Simulation summary

formula	symmetry	system	observed	method	remark	result
tetragonal HfZrGe2	P4/mmm	-	-	DFT-PBEsol	-	density of states within about 0.2 eV of the Fermi energy 0.247 states/eV per atom; average vF 4.225 10⁵ m/s; G_Hill 50.98 GPa; Young's modulus (Voigt–Reuss–Hill average) 134.4 GPa; stiffness matrix element C11 190.2 GPa; stiffness matrix element C12 141.6 GPa
tetragonal CsCaP	P4/nmm	-	-	BEEF-vdW	without LO-TO splitting	ω_max(Γ) 229 cm^-1
rhombohedral Tl3AsSe3	R3m	-	volume = 28.50 Å³/atom (diffraction)	DFT-r2SCAN	-	V/N 30.1 Å³ per atom
tetragonal MoRu3	I4/mmm	-	-	DFT-PBEsol	-	in-plane ρλ product 5.976 10⁻¹⁶ Ω m²; ρ0λ along c 5.603 10⁻¹⁶ Ω m²
V2In	I4/mmm	+3% uniaxial strain along [001], other dimensions held	-	PET-OMat-S (machine-learned potential)	-	energy difference ΔE with respect to the unstrained lattice 8.582 meV atom⁻¹; uniaxial stress (tension positive) 5.561 GPa
Au3In	P4/mmm	-	-	DFT-HSE06	without LO-TO splitting	ω_max(Γ) 149 cm^-1
ScIn2N3	P-3m1	-1.5% biaxial strain in the (0001) plane	-	PBE0	-	calculated E_gap 2.98 eV
monoclinic Ta3Mo2WB6	C2	-	-	DFT-HSE06	-	density of states within about 0.4 eV of the Fermi energy 0.285 states/eV per atom; highest Gamma-point phonon wavenumber of the calculated cell 693.5 cm^-1; energy relative to the composition-weighted average of TaMoB2 and TaWB2 in their Amm2 forms -1.348 meV atom⁻¹
monoclinic HgCN2	P21/c	-1.2% strain applied along the [001] axis	-	DD-RSH-CAM	-	calculated E_gap 3.98 eV
orthorhombic TaCoNi	Imma	-	-	DFT-PBEsol	-	vt (polycrystal) 3.075 km s⁻¹; Debye temperature from elastic constants 442.2 K
MgPbSn4Se6	P2/m	-	-	DFT-PBEsol	-	calculated E_gap 0.00 eV
tetragonal Zr2Ga	I4/mcm	-	formation enthalpy = -160.2 kJ/mol (powder, high-temperature direct synthesis calorimetry)	r2SCAN+SOC	-	enthalpy of formation -0.54 eV/atom
γ-Ge3N4	-	+3% strain applied along the [111] axis	-	MN15	-	calculated minimum vertical band gap 5.033 eV
orthorhombic Mg2GaSi	Amm2	-	-	DFT (LDA)	-	enthalpy of formation -0.14 eV/atom
L12 ZrIr3	Pm-3m	-	-	r2SCAN+rVV10	-	density of states within about 0.2 eV of the Fermi energy 0.651 states/eV per atom; average vF 5.278 10⁵ m/s
orthorhombic AgInSe2	Pmn21	-	AgInSe2 (tetragonal chalcopyrite, I-42d): longitudinal speed of sound = 3.296 km/s (ceramic, ultrasonic resonance interference), transverse speed of sound = 1.515 km/s (ceramic, ultrasonic resonance interference)	PET-OMat-S (machine-learned potential)	-	G_Hill 12.20 GPa; Young's modulus (Voigt–Reuss–Hill average) 33.29 GPa; highest Gamma-point phonon wavenumber of the calculated cell 221.6 cm^-1; νH 0.364; longitudinal wave speed cL in a polycrystal 3.255 km s⁻¹; vt (polycrystal) 1.505 km s⁻¹
monoclinic Ga2Se2S	Cm	-	-	Hartree-Fock	-	G_Hill 17.42 GPa; Young's modulus (Voigt–Reuss–Hill average) 40.62 GPa; highest Gamma-point phonon wavenumber of the calculated cell 401.9 cm^-1; energy relative to the composition-weighted average of Ga2S3 and Ga2Se3 in their Cm forms 7.325 meV atom⁻¹; νH 0.166; longitudinal wave speed cL in a polycrystal 3.417 km s⁻¹
tetragonal Au4Al2Sn3BiSb2	I-42m	-	-	DFT-r2SCAN	-	V/N 24.5 Å³ per atom
orthorhombic YAgZrS4	Imma	-	-	TASK	-	calculated minimum vertical band gap 1.299 eV
orthorhombic Lu2CuO4	Cmce	-	-	MACE-MPA-0 (machine-learned potential)	-	enthalpy of formation -2.74 eV/atom
monoclinic InAl7N5AsP2	Pm	-	-	DFT-r2SCAN	-	calculated E_gap 0.00 eV
monoclinic WV3Si3Ge	Pm	-	-	PET-OMat-S (machine-learned potential)	-	bulk elastic modulus 167 GPa
orthorhombic CuNi3	Fmmm	-	-	DFT-r2SCAN	-	crystallographic density Dx 9.286 g/cm³; mean nearest-neighbor separation 2.471 Å; average distance d_avg from Cu to the 12 nearest atoms 2.474 Å
orthorhombic Be2PN3	Cmc21	-	-	DFT-r2SCAN	-	bulk elastic modulus 230 GPa
Cs2Rb2OBr2	I4/mmm	-	-	DFT-PBEsol	doubtful	hole effective mass (harmonic mean over directions) 1.246 m_e
cubic CuNiP	F-43m	-	-	DFT-PBEsol	without LO-TO splitting	ω_max(Γ) 337 cm^-1
HfNiZn2	F-43m	-	-	DFT-PBEsol	-	bulk elastic modulus 145 GPa
γ′-Fe4N	Pm-3m	-	ordered moment = 3 μB (for Fe, corner site)	DFT (LDA)	-	density of states within about 0.4 eV of the Fermi energy 0.937 states/eV per atom; spin polarisation near the Fermi level -57.33 %; maximum local spin moment 3.012 Bohr magnetons
cubic ZrPdSn	F-43m	-	-	DFT-HSE06	doubtful: it includes the strain energy of another functional's geometry	enthalpy of formation -0.97 eV/atom
tetragonal ScZrCuZn	P4mm	-	-	DFT-PBEsol	-	bulk elastic modulus 104 GPa
tetragonal VCo3Al2	P4/mmm	+2.4% strain applied along the [001] axis	-	PET-OMat-S (machine-learned potential)	-	energy difference ΔE with respect to the unstrained lattice 2.242 meV atom⁻¹; uniaxial stress (tension positive) 1.975 GPa
tetragonal Na4H3F	I4/mmm	-	-	DFT-HSE06	-	calculated minimum vertical band gap 5.960 eV; hole effective mass (harmonic mean over directions) 1.392 m_e